HgC4F6 (P-1): theory against experiment

Volume: calculated: optB86b-vdW 14.31 Å³/atom; HSE06+D3 14.97 Å³/atom; r²SCAN+D4 13.97 Å³/atom; rev-vdW-DF2 14.62 Å³/atom | expt.: 13.73 Å³/atom (110 K, diffraction)